Calculations on SrMn2SiP (space group P4/mmm) with PBE yield a ΔH_f of -0.5 eV atom⁻¹.
With r2SCAN+U, we obtain for CoCrO(PO4) (space group Pnma) a V/N of 11 A^3/atom.
With r²SCAN, we obtain for the zirconium cobalt nickel boride Zr3Co4NiB2 (space group P4/mbm) a net spin moment of 0.3 μ_B/atom.
Calculations on BaMgF4 (barium magnesium fluoride) (space group Cmc21) with r²SCAN yield a V/N of 14 A^3/atom. In the lab, it shows a volume of 14.53 Å³/atom (250 K, diffraction).
Calculations on Mn2(CO3)F2 (space group C2) with r²SCAN yield a net spin moment of 0.0 μ_B/atom.
Calculations on MgFeNi2B2 (space group P62) with r²SCAN yield a net spin moment of 0.0 μ_B/atom.
With HSE06, we obtain for Rb2AsS3 (space group C2/m) a computed E_g^dir of 3.01 eV.
With r²SCAN, we obtain for the potassium aluminum chromium oxide KAlCr2O8 (space group C2/m) a computed bandgap energy of 2.6 eV.